{"compound": "yttrium gallium fluoride (YGaF6)", "space_group": "Fm-3m", "method": "HSE06 hybrid DFT", "average electron effective mass [mₑ]": 0.59}
{"compound": "lanthanum yttrium indium telluride (La2YIn3Te6)", "space_group": "C2/m", "system": "(010) surface, 6.7-Å-thick slab", "method": "BEEF-vdW", "remark": "doubtful: it includes the strain energy of another functional's geometry", "surface energy σ [J/m2]": 0.54}
{"compound": "cadmium mercury zinc sulfide (Cd5Hg2ZnS8)", "space_group": "P1", "method": "GW (G0W0@r2SCAN)", "theoretical maximum bandgap in the neighbourhood of the Fermi energy [eV]": 1.463, "theoretical occupied-unoccupied gap [eV]": 1.463}
{"compound": "intermetallic Ti3Pd4Al", "space_group": "Pmma", "method": "HSE06 hybrid DFT", "DOS within ~0.4 eV of EF [states/eV per atom]": 0.486, "spin polarisation near the Fermi level [%]": 27.50, "maximum site-projected spin moment [μB]": 1.034}
{"compound": "cadmium zinc telluride (Cd4ZnTe5)", "space_group": "I-4", "system": "(100) surface, 20.2-Å-thick slab", "method": "HSE06 hybrid DFT", "surface energy σ [J/m2]": 0.49}
{"compound": "La6AsP2Se3", "space_group": "C2/m", "system": "As_i (q = 0) center, 36-atom simulation cell, with respect to the elemental phases", "method": "r2SCAN meta-GGA", "energy of formation [eV]": 1.88}
{"compound": "barium cobalt oxide (Ba5Co5O14)", "space_group": "P-3m1", "system": "F_O center (site 1 of 3), site fraction 1/14", "method": "r2SCAN meta-GGA", "energy of substitution [eV]": -2.14}
{"compound": "HfZrS2Te2", "space_group": "C2/m", "system": "2D slab, 3 monolayers", "method": "r2SCAN+D3(BJ)", "DOS within ~0.2 eV of EF [states/eV per atom]": 0.110}
{"compound": "lanthanum zinc silicide (LaZnSi)", "space_group": "I41md", "method": "WC", "DOS within ~0.4 eV of EF [states/eV per atom]": 0.653}
{"compound": "intermetallic NiCu", "space_group": "C2/m", "method": "MEAM (force field)", "volume per atom [Å^3/atom]": 11.4}
{"compound": "intermetallic HfRh2Al5", "space_group": "I4/mmm", "system": "V_Rh (q = 0) center, 40-atom simulation cell, with respect to the elemental phases", "method": "DFT (PBEsol)", "energy of formation [eV]": 2.11}
{"compound": "(10-10)-oriented intermetallic Ru5Rh surface", "space_group": "R32", "system": "5.4-Å-thick slab", "method": "HISS", "theoretical Eg [eV]": 0.00}
{"compound": "KNO2", "space_group": "P21/c", "system": "(001) surface, 13.4 Å film", "method": "DFT-LDA", "remark": "doubtful: it includes the strain energy of another functional's geometry", "surface energy σ [J/m2]": 0.18}
{"compound": "Mg3Cd4S6Se", "space_group": "Cm", "system": "Au substituting for Cd (site 1 of 4), 1 in 8", "method": "HSE06 hybrid DFT", "energy of substitution [eV]": 2.55}
{"compound": "intermetallic Ti4VGa5", "space_group": "P4/mmm", "method": "r2SCAN meta-GGA", "volume per atom [Å^3/atom]": 15.1}
{"compound": "platinum gallium phosphide (Pt5GaP)", "space_group": "P4/mmm", "system": "Pt_i (q = 0) center, 28-atom simulation cell, with respect to the elemental phases", "method": "r2SCAN+SOC", "remark": "doubtful: it includes the strain energy of another functional's geometry", "energy of formation [eV]": 3.00}
{"compound": "(110)-oriented Heusler TiCu2Al surface", "system": "4.2-Å-thick slab", "method": "EAM (force field)", "surface energy σ [J/m2]": 1.40}
{"compound": "Cs2RbInI4", "space_group": "P2/m", "system": "Br substituting for I (next to 3 Cs, 1 In and 2 Rb), 1 in 16", "method": "r2SCAN meta-GGA", "theoretical maximum bandgap in the neighbourhood of the Fermi energy [eV]": 3.259, "theoretical occupied-unoccupied gap [eV]": 3.259}
{"compound": "(010)-oriented intermetallic CoNiCu4 surface", "space_group": "Cm", "system": "4.9-Å-thick slab", "method": "r2SCAN meta-GGA", "net magnetization [μ_B/atom]": 0.41}
{"compound": "barium strontium niobium oxide (Ba3SrNb2O9)", "space_group": "P-3m1", "system": "Cr_Nb center, site fraction 1/4", "method": "PBEsol+SOC", "total spin magnetic moment of the cell [μB]": 1.002, "maximum site-projected spin moment [μB]": 0.939, "maximum absolute site-resolved orbital moment m_orb [μB]": 0.017}
{"compound": "calcium niobium oxide (Ca2Nb2O7)", "space_group": "C2/m", "method": "r2SCAN meta-GGA", "volume per atom [Å^3/atom]": 16.0, "expt.": "Ca2Nb2O7 (Pna21): volume 12.72 Å³/atom (diffraction)"}
{"compound": "HgZnSeTe", "space_group": "P3m1", "system": "Hg_Zn (q = 0) center (next to 4 Te), cell size N_atoms = 32", "method": "r2SCAN+SOC", "theoretical occupied-unoccupied gap [eV]": 0.000}
{"compound": "Hf2TiSe4Te2", "system": "neutral Te vacancy (next to 1 Hf and 2 Ti) in a sheet, 27-atom cell, from the pure elements", "method": "HSE06 hybrid DFT", "remark": "doubtful: it includes the strain energy of another functional's geometry", "energy of formation [eV]": 1.79}
{"compound": "(110)-oriented rock-salt SrS surface", "space_group": "Fm-3m", "system": "4.2-Å-thick slab", "method": "HISS", "E_vac − E_CBM [eV]": 1.64}
{"compound": "scandium iron silicide (ScFeSi)", "space_group": "P4/nmm", "method": "r2SCAN meta-GGA", "stiffness matrix element C33 [GPa]": 185.0, "stiffness matrix element C44 [GPa]": 49.11, "νH": 0.260, "polycrystalline longitudinal elastic wave velocity vl [km/s]": 6.896, "polycrystalline shear wave velocity [km/s]": 3.925, "elastic-constant Debye temperature TD [K]": 521.8}
{"compound": "zirconium copper germanide (Zr3Cu4Ge2)", "space_group": "P31m", "system": "Li_Cu center (9-fold site), site fraction 1/12", "method": "DFT (PBEsol)", "energy of substitution [eV]": 0.79}
{"compound": "GaAlSeS", "space_group": "P-3m1", "system": "2D slab, 1L nanosheet", "method": "r2SCAN meta-GGA", "remark": "doubtful", "VBM depth below vacuum [eV]": 5.83}
{"compound": "gallium sulfide (GaS)", "space_group": "R-3m", "system": "Ti_Ga center, site fraction 1/14", "method": "rVV10", "remark": "doubtful", "theoretical maximum bandgap in the neighbourhood of the Fermi energy [eV]": 0.548, "expt.": "GaS (3-layer polytype, R-3m): band gap 2.55 eV (film, room-temperature photoluminescence)"}
{"compound": "wurtzite-derived Zn2PN3", "system": "Se_P center, site fraction 1/6", "method": "HSE06 hybrid DFT", "energy of substitution [eV]": 6.38}
{"compound": "Sc7Co2S2", "space_group": "Imm2", "system": "(010) surface, 20.3 Å film", "method": "r2SCAN meta-GGA", "theoretical Eg [eV]": 0.00}
{"compound": "(11-20)-oriented In2Ga2PSb3 surface", "space_group": "P3m1", "system": "4.3-Å-thick slab", "method": "HISS+SOC", "E_vac − E_CBM [eV]": 3.58}
{"compound": "intermetallic Mg3Sc4Cu", "space_group": "P4/mmm", "system": "Li_Mg center (13-fold site), site fraction 1/12", "method": "SevenNet-l3i5 (machine-learned potential)", "remark": "doubtful: it relaxed to a cell whose proportions differ from the given one's by over 8%", "energy of substitution [eV]": 0.50}